Within PBEsol, W3HfN4 (C2/m, #12) is found to have a volume of 10.3 Å³ per atom.

Within HSE06, Mo6WTa2 (C2/m, #12) (+2% uniaxial strain along [001]) is found to have a volume of 16.1 Å³ per atom.

Within r2SCAN, CuAg2SbS4 (I-42m, #121) is found to have a volume of 22.3 Å³ per atom.

Within PET-OMat-S (machine-learned potential), Bi2InCo2 (P21/m, #11) is found to have a volume of 20.7 Å³ per atom.

Within PET-OMat-S (machine-learned potential), GaNiPtTi (F-43m, #216) is found to have a volume of 14.2 Å³ per atom.

PdTe2 (P-3m1) (+1.5% biaxial strain in the (10-10) plane) was studied in HSE06, where its volume equals 24.9 Å³ per atom. In the lab, unstrained PdTe2 (P-3m1) shows a volume of 23.90 Å³/atom (113 K, diffraction).

Within CHGNet 0.3.0 (machine-learned potential), 3R-silver gallate (+0.8% uniaxial strain along [0001]) is found to have a volume of 12.6 Å³ per atom. As measured, unstrained AgGaO2 (Pna21) has a volume of 13.59 Å³/atom (293 K, diffraction).

PbCuInS3 (Cmcm, #63) was studied in r2SCAN, where its volume equals 21.0 Å³ per atom.